DFT results

compound	space group	case	experiment	method	volume [Å³/atom]
Cs3Rb5MnO6	Cc	-	-	PBE+U	27.1
GaAlSbBi	P3m1	-1.5% biaxial strain parallel to (0001)	-	WC	29.5
WMo3O12	Pm	-	-	rVV10	12.9
SnSiGe2	P-4m2	+1% biaxial strain in the (001) plane	-	LDA	24.8
strontium cyanamide (SrCN2)	R-3m	-	-	PET-OMat-S (machine-learned potential)	10.5
BiFeS3	R3m	-	-	PBEsol	19.8
Zr5TiN6	C2/m	+1.5% uniaxial strain along [001]	-	LDA	11.3
CsNbWO6	Imma	+3% biaxial strain parallel to (100)	-	PET-OMat-S (machine-learned potential)	17.2
RuCo2NiSi8	R3m	-	-	GFN1-xTB (tight binding)	14.6
dimanganese phosphide (Mn2P)	P-62m	treated as non-magnetic	Mn2P (P-62m): volume = 12.26 Å³/atom (diffraction)	LDA	10.4
La4PdZnO8	C2/m	-	-	MACE-MPA-0 (machine-learned potential)	15.7
B3AsSb2	I-4m2	-	-	r²SCAN	16.6
ScCo6Sn4Ge2	P6/mmm	-	-	PBE	15.1
B1 magnesium sulfide	-	-	volume = 17.61 Å³/atom (diffraction)	AM05	17.4
Ba3HgCrO6	C2/c	-	-	PBE+U	16.4
CdIn	Cmmm	-	-	PET-OMAD-S (machine-learned potential)	23.4
Cs3CuO	P63/mmc	-	-	AM05	40.7
CuAl7	C2/m	at 6 gigapascals	-	EAM (force field)	14.2
double perovskite Ca2TiSiO6	-	under uniaxial strain of +1.2% in the [001] direction	unstrained Ca2TiSiO6 (Fm-3m): volume = 10.17 Å³/atom (diffraction)	rigid-ion Morse (force field)	10.5
Ga2NI	P-6m2	-	-	r2SCAN+rVV10	21.4
AlSc3O6	R3	under uniaxial strain of +1.5% in the [0001] direction	-	PET-MAD-S 1.6 (machine-learned potential)	10.9
B2 MgAu	-	-3% biaxial strain parallel to (111)	unstrained MgAu (Pm-3m): volume = 17.48 Å³/atom (diffraction)	PBE	17.3
NiSi2	Fm-3m	+3% biaxial strain in the (110) plane	unstrained NiSi2 (Fm-3m): volume = 13.17 Å³/atom (diffraction)	GFN1-xTB (tight binding)	15.3
TiNbCo4	Pmma	-	-	PBEsol	12.0